DFT results

With vdW-DF2, we obtain for Pb2HfNbO6 [P4/mmm] (+2.4% biaxial strain in the (110) plane) a density of states within about 0.2 eV of the Fermi energy of 0.449 states/eV per atom.
With HSE, we obtain for cubic SrTiO3 [Pm-3m] (-1% uniaxial strain along [001]) a theoretical min. direct gap of 3.621 eV. In the lab, unstrained SrTiO3 (perovskite, Pm-3m) shows a smallest direct gap of 3.75 eV (ellipsometry).
Calculations on Ti2CuAl [Cmmm] (at 2 GPa) with GGA-PBEsol yield a density of states within about 0.2 eV of the Fermi energy of 1.028 states/eV per atom and an average vF of 3.053 10⁵ m/s.
With vdW-DF-cx, we obtain for Na2H3CO4F [P21/m] (-2% biaxial strain in the (010) plane) a hole conductivity effective mass (directional harmonic mean) of 5.168 m_0.
Calculations on FePtPdNi [No. 47] with LDA yield a density of states within about 0.2 eV of the Fermi energy of 0.927 states/eV per atom, an average vF of 3.012 10⁵ m/s, a DOS spin polarization near EF of -54.91 % and a largest local magnetic moment (spin contribution) of 3.120 μ_B.
With LDA, we obtain for MnCoB2 [No. 31] (remark: doubtful: it includes the strain energy of another functional's geometry) a ΔEf of -0.48 eV atom⁻¹.
Calculations on In5GaP6 [No. 156] (+0.75% uniaxial deformation along [0001]) with PET-OMat-S+D3(BJ) (machine-learned potential) yield a volume per atom of 24.8 Å³ per atom.
With AM05, we obtain for Y4Pd4AlBi [No. 83] (remark: doubtful: it includes the strain energy of another functional's geometry) a ΔEf of -0.83 eV atom⁻¹.
With r2SCAN+D3(BJ), we obtain for Na4SeSO8 [F222] (-2.4% uniaxial strain along [100]) an average electron effective mass of 0.65 m_0.
Calculations on Na2KBiF6 [Fm-3m] with GGA-PBEsol (remark: without LO-TO splitting) yield a highest Γ-point phonon frequency of 487 1/cm.
With GGA-PBE, we obtain for Ti2PN [No. 123] (6 GPa) a relative volume change of -3.190 %.
With GGA-PBEsol, we obtain for Ge3Si3N8 [No. 6] (-1% (100) biaxial strain) a total energy per atom referenced to zero strain of 3.013 meV atom⁻¹ and an average in-plane stress (tensile positive) of -4.050 GPa.
Calculations on LiCuSb [No. 186] with SCAN yield a density of states within about 0.2 eV of the Fermi energy of 0.440 states/eV per atom.
With LDA, we obtain for CuPt [No. 123] (1.5 GPa) (remark: doubtful) a density of states within about 0.2 eV of the Fermi energy of 0.928 states/eV per atom.
Calculations on Pb2HfSnO6 [No. 25] (+2.4% (001) biaxial strain) with HSE06@PBE yield a theoretical min. direct gap of 3.552 eV.
With GGA-PBEsol, we obtain for ScInB2O6 [No. 148] (+2.4% uniaxial deformation along [1-100]) a unit-cell parameter a of 4.891 angstrom, a c-axis lattice parameter of 15.17 angstrom, a crystallographic density Dx of 4.468 g cm⁻³, an avg. NN distance rNN of 1.536 angstrom, a distance from indium to the closest atom in its first coordination shell of 2.172 angstrom and a largest In–ligand distance in the first coordination shell of 2.203 angstrom.
Calculations on wurtzite aluminum nitride [No. 186] (-0.75% uniaxial deformation along [11-20]) with HSE yield a theoretical E_gap of 5.61 eV. Experiment gives unstrained AlN (wurtzite, P63mc) a band gap of 6.28 eV (300 K).
Calculations on CsInMo2O8 [P-3m1] with HSE06@PBE yield a theoretical min. direct gap of 6.006 eV.
Calculations on Ga2AlAs3 [No. 44] (+1% uniaxial deformation along [010]) with PBE+D4 yield a volume per atom of 22.9 Å³ per atom.
With GW (G₀W₀@PBE), we obtain for GeSiO4 [Cmmm] (+1.2% uniaxial strain along [001]) a theoretical min. direct gap of 5.394 eV.
With PBE0, we obtain for KLaSn2O6 [Cmmm] (on the lattice of KLaTi2O6) a theoretical min. direct gap of 6.402 eV.
With GGA-PBE, we obtain for Ga5AlN6 [No. 8] ((001) biaxial strain, ε∥ = +3%, ε⊥ = 0) an average electron effective mass of 0.15 m_0.
Calculations on CsNaSeO4 [No. 164] with optB88-vdW yield an average electron effective mass of 0.51 m_0.
Calculations on Pb3ZrSn2O9 [Cmmm] with LAK (remark: doubtful: it includes the strain energy of another functional's geometry) yield a ΔEf of -2.10 eV atom⁻¹.
Calculations on a sheet of C with HSE (remark: doubtful) yield a work function φ of 4.27 eV.
With SevenNet-l3i5 (machine-learned potential), we obtain for VTiO4 [No. 65] a volume per atom of 10.5 Å³ per atom.
Calculations on octalithium stannate [No. 185] with LDA yield a polycrystalline shear modulus in the Voigt-Reuss-Hill approximation of 46.08 GPa, a VRH Young's modulus of 116.4 GPa, a c11 of 137.9 GPa, a c12 of 63.96 GPa and a c13 of 48.47 GPa.
Calculations on HfW [No. 123] with MACE-MPA-0 (machine-learned potential) yield a volume per atom of 18.8 Å³ per atom.
With GGA-PBE, we obtain for delafossite ScCuO2 [No. 166] (applied [11-20]–[1-100] shear of +2.25%) (remark: doubtful) a hole conductivity effective mass (directional harmonic mean) of 0.908 m_0.
Calculations on TiMoC [P3m1] with PET-OMat-S (machine-learned potential) yield a volume per atom of 12.7 Å³ per atom.
Calculations on YScN2 [No. 123] (+1.6% uniaxial deformation along [110]) with GGA-PBE yield a wavenumber of the lowest-lying optical phonon at the Brillouin zone centre (negative if imaginary) of -204.3 1/cm.
With PET-OMat-S (machine-learned potential), we obtain for Li8NbO6 [No. 148] a wavenumber of the lowest-lying optical phonon at the Brillouin zone centre (negative if imaginary) of 162.8 1/cm.